{"compound": "tetragonal MnSr2SeO6", "space_group": "I4/m", "method": "DFT (PBEsol)", "remark": "not the ground state", "bulk modulus [GPa]": 167}
{"compound": "Fr2Li3Cl5", "space_group": "C2/m", "method": "PET-MAD-S 1.6 (machine-learned potential)", "bulk modulus [GPa]": 18}
{"compound": "hexagonal K3P", "space_group": "P63/mmc", "method": "PET-OMAD-S (machine-learned potential)", "bulk modulus [GPa]": 14}
{"compound": "cubic Pt3NiSi8", "space_group": "Pm-3m", "method": "DFT (PBEsol)", "bulk modulus [GPa]": 155}
{"compound": "orthorhombic Sb2Te2Se", "space_group": "Immm", "method": "DFT-LDA", "bulk modulus [GPa]": 43, "measured": "Sb2Te2Se (R-3m): bulk modulus 44 GPa (powder, high-pressure X-ray diffraction)"}
{"compound": "hexagonal TeAsCl", "space_group": "P63mc", "method": "rVV10", "bulk modulus [GPa]": 34}
{"compound": "tetragonal Mg4GeS5", "space_group": "I4", "method": "DFT (PBEsol)", "bulk modulus [GPa]": 76}
{"compound": "tetragonal Zn3Be2S4Se", "space_group": "I-4m2", "method": "hybrid DFT (HSE06)", "bulk modulus [GPa]": 80}
{"compound": "Cu5NiSn2", "space_group": "I4/mmm", "method": "hybrid DFT (HSE06)", "bulk modulus [GPa]": 120}
{"compound": "hexagonal Pt3CaB2", "space_group": "P6/mmm", "method": "DFT (PBEsol)", "bulk modulus [GPa]": 209}
{"compound": "In4Br3Cl", "space_group": "Cm", "method": "hybrid DFT (HSE06)", "bulk modulus [GPa]": 11}
{"compound": "monoclinic WYN3", "space_group": "P21/m", "method": "DFT (r2SCAN)", "bulk modulus [GPa]": 101}
{"compound": "tetragonal B2NP", "space_group": "P-4m2", "method": "PET-OMat-S (machine-learned potential)", "bulk modulus [GPa]": 225}
{"compound": "orthorhombic Nb4TeSe", "space_group": "Imma", "method": "rVV10", "bulk modulus [GPa]": 65}
{"compound": "CsYTe2", "space_group": "P-3m1", "method": "DFT (PBEsol)", "bulk modulus [GPa]": 29}
{"compound": "tetragonal AgRb2F5", "space_group": "P4/mmm", "method": "SevenNet-l3i5 (machine-learned potential)", "bulk modulus [GPa]": 17}
{"compound": "Lu3S2", "space_group": "R-3m", "method": "DFT (PBEsol)", "bulk modulus [GPa]": 86}
{"compound": "orthorhombic AlCuNi2", "space_group": "Pmmm", "method": "DFT (PBEsol)", "bulk modulus [GPa]": 186}
{"compound": "cubic AuCo4Sc", "space_group": "F-43m", "method": "DFT (PBEsol)", "bulk modulus [GPa]": 186}
{"compound": "tetragonal AlCuPd2", "space_group": "I4/mmm", "method": "PET-OMat-S (machine-learned potential)", "bulk modulus [GPa]": 158}
{"compound": "Nb2V2CN3", "space_group": "Pm", "method": "PET-MAD-S 1.6 (machine-learned potential)", "bulk modulus [GPa]": 264}
{"compound": "orthorhombic AlAgTaTi", "space_group": "Pmmm", "method": "PET-MAD-S 1.6 (machine-learned potential)", "bulk modulus [GPa]": 132}
{"compound": "orthorhombic AlGa3P2Sb2", "space_group": "Cmm2", "method": "PET-OMAD-S (machine-learned potential)", "bulk modulus [GPa]": 62}
{"compound": "rhombohedral CuY2Te", "space_group": "R3m", "method": "PET-OMat-S (machine-learned potential)", "bulk modulus [GPa]": 58}
{"compound": "tetragonal CdCaF4", "space_group": "I41/amd", "method": "WC", "bulk modulus [GPa]": 99}
{"compound": "monoclinic SrSiNb2O8", "space_group": "C2/m", "method": "HSE12s", "bulk modulus [GPa]": 63}
{"compound": "triclinic Hg4Pb2Se3S3", "space_group": "P1", "method": "PET-OMAD-S (machine-learned potential)", "bulk modulus [GPa]": 28}
{"compound": "monoclinic ZrSrAs2O8", "space_group": "C2/m", "method": "MACE-MPA-0 (machine-learned potential)", "bulk modulus [GPa]": 54}
{"compound": "Ge5Si", "space_group": "P21", "method": "PET-OMat-S (machine-learned potential)", "bulk modulus [GPa]": 56}
{"compound": "triclinic GaAlAu2SSe3", "space_group": "P1", "method": "DFT (PBEsol)", "bulk modulus [GPa]": 48}
{"compound": "tetragonal Ga6Sr", "space_group": "P4/mmm", "method": "PET-MAD-S 1.6 (machine-learned potential)", "bulk modulus [GPa]": 54}
{"compound": "tetragonal Zn3AuCdRh", "space_group": "I4/mmm", "method": "PET-OMat-S (machine-learned potential)", "bulk modulus [GPa]": 97}